Computed values

Within rVV10, Heusler Pd<sub>2</sub>TiSn is found to have a V/N of 17.2 Å3/atom.

indium(III) telluride (No. 44) was studied in HSE06+D3, where its a-axis length equals 4.310 Å, its lattice parameter b equals 12.971 Å and its unit-cell parameter c equals 6.070 Å.

Experimentally, K2Ti6O13 (C2/m) has a volume of 12.73 Å³/atom (diffraction). Within BEEF-vdW, jeppeite (potassium hexatitanate) is found to have a V/N of 13.2 Å3/atom.

In experiments on Be2C (Fm-3m), the cohesive energy is 5.12 eV per atom (cubic, atomization energy from thermochemical data at 298 K). antifluorite beryllium carbide was studied in r2SCAN+rVV10, where its cohesive energy (E<sub>c</sub>) equals 5.46 eV per atom.

When Sr2CdGe2OS6 (P-421m) is measured, a = 9.573 Å (tetragonal). melilite-type Sr<sub>2</sub>CdGe<sub>2</sub>OS<sub>6</sub> was studied in BLYP, where its a-axis length equals 9.919 Å and its unit-cell parameter c equals 6.406 Å.

In the lab, NbNi3 (Pmmn) shows a = 4.26, b = 5.116, c = 4.565 Å (diffraction, on the paper's own axes). NbNi<sub>3</sub> (No. 59) was studied in PBE, where its a-axis length equals 4.254 Å, its lattice parameter b equals 5.117 Å and its unit-cell parameter c equals 4.555 Å.

Measurements on SrClF (P4/nmm) find a volume of 19.74 Å³/atom (diffraction). Within r2SCAN+rVV10, matlockite-type strontium chlorofluoride is found to have a V/N of 19.4 Å3/atom.

As measured, NaF (Fm-3m) has a refractive index of 1.327 (298 K). Within PBEsol, villiaumite (sodium fluoride) (remark: of the electrons alone, at long wavelengths) is found to have a refr. index of 1.38 and a Δn of 0.000.

When Ba2YGaTe5 (Cmc21) is measured, the band gap is 1.08 eV (powder, diffuse reflectance). Within DD-RSH-CAM, Ba<sub>2</sub>YGaTe<sub>5</sub> (No. 36) (at the r2SCAN+rVV10 geometry) (remark: without spin–orbit coupling, which may invert its bands) is found to have a calculated E<sub>gap</sub> of 1.35 eV.

mercury chromium sulfide (No. 227) was studied in PBEsol, where its ΔH<sub>f</sub> equals -0.58 eV per atom.

Heusler Ru2TiSn (Fm-3m) was studied in revPBE+D3, where its V/N equals 14.9 Å3/atom.

When YN (Fm-3m) is measured, the formation enthalpy is -71.5 kcal/mol (fcc, 298 K). Within MS2, B1 yttrium nitride is found to have a ΔH<sub>f</sub> of -1.81 eV per atom.

When TaMn2 (P63/mmc) is measured, the formation enthalpy is -43 kJ/mol (give or take 0.026, by direct synthesis calorimetry). Within HSEsol, TaMn<sub>2</sub> Laves phase is found to have a ΔH<sub>f</sub> of 0.13 eV per atom.

NaCl-type cerium nitride was studied in HSE06, where its Ce spin magnetic moment m<sub>s</sub> equals 0.92 μB.

sodium chlorate (No. 198) (r2SCAN-optimized structure) was studied in RPA, where its cohesive energy (E<sub>c</sub>) equals 2.59 eV per atom.

Experiment gives NaB3O5 (P21/c) a volume of 11.12 Å³/atom (diffraction). Within vdW-DF2, sodium triborate (No. 14) is found to have a V/N of 11.5 Å3/atom.

Experiment gives Zn3P2 (P42/nmc) a band gap of 1.5 eV (300 K, direct). Within r2SCAN0, α-zinc phosphide (No. 137) is found to have a calculated minimum direct band gap of 2.04 eV.

tetragonal dimolybdenum nitride was studied in RPBE, where its Mo spin magnetic moment m<sub>s</sub> equals 0.00 μB.

A15 vanadium-gallium (No. 223) was studied in HSE06 (remark: in its own antiferromagnetic order), where its total magnetic moment per atom equals 0.00 Bohr magnetons per atom.

Within HSE06, Sr<sub>2</sub>SnSe<sub>5</sub> (No. 18) (at the r2SCAN+rVV10 geometry) is found to have a calculated E<sub>gap</sub> of 1.74 eV.

VCl3 (R-3) was studied in LAK, where its V spin magnetic moment m<sub>s</sub> equals 1.76 μB.

Ba<sub>2</sub>GdInTe<sub>5</sub> (No. 36) was studied in r2SCAN, where its calculated E<sub>gap</sub> equals 1.10 eV.

In the lab, Mg2Ge (Fm-3m) shows a bulk modulus of 54.6 GPa (Voigt average from measured stiffnesses). antifluorite magnesium germanide was studied in vdW-DF3-opt2, where its K<sub>0</sub> equals 52 GPa.

In experiments on ZrSe3 (P21/m), the volume is 23.89 Å³/atom (diffraction). Within B3LYP, zirconium triselenide (No. 11) (remark: it relaxed far from the starting structure) is found to have a V/N of 38.3 Å3/atom.